When NbWSeS3 [Cm, no. 8] is calculated with GFN1-xTB (tight binding), the volume is 17 Å^3/atom.
In the lab, YAuSn (P63mc) shows a volume of 22.87 Å³/atom (diffraction). When half-Heusler YAuSn [F-43m] is calculated with r2SCAN, the volume is 25 Å^3/atom.
We ran PBEsol on IrPtGeSi [P21/m, no. 11] and found that its volume is 15 Å^3/atom.
Measurements on CsI3 (Pnma) find a volume of 47.45 Å³/atom (diffraction). When CsI3 (cesium triiodide) [Pnma, no. 62] is calculated with PBEsol, the volume is 46 Å^3/atom.
We ran PBEsol on ordered Zr0.25Ti0.75O2 [Cm, no. 8] and found that its volume is 12 Å^3/atom.
Experiment gives CeO2 (Fm-3m) a volume of 13.20 Å³/atom (diffraction). We ran r2SCAN on CeO2 (cerium dioxide) [I41/amd, no. 141] and found that its volume is 18 Å^3/atom.
We ran MACE-MPA-0 (machine-learned potential) on Cr3NiSb4 [P-3m1] and found that its volume is 20 Å^3/atom.
When Sn2Si3CGe4 [Cm, no. 8] is calculated with PET-OMat-S (machine-learned potential), the volume is 22 Å^3/atom.
We ran MACE-MPA-0 (machine-learned potential) on MgCd2ZnSO3 [Pm, no. 6] and found that its volume is 17 Å^3/atom.
When Hf4C3N [R-3m, no. 166] is calculated with PBE, the volume is 12 Å^3/atom.
We ran PET-OMAD-S+D3(BJ) (machine-learned potential) on Se2S [C2, no. 5] and found that its volume is 21 Å^3/atom.
When ZnInAlO4 [Imma] is calculated with MACE-MPA-0+D3(BJ) (machine-learned potential), the volume is 11 Å^3/atom.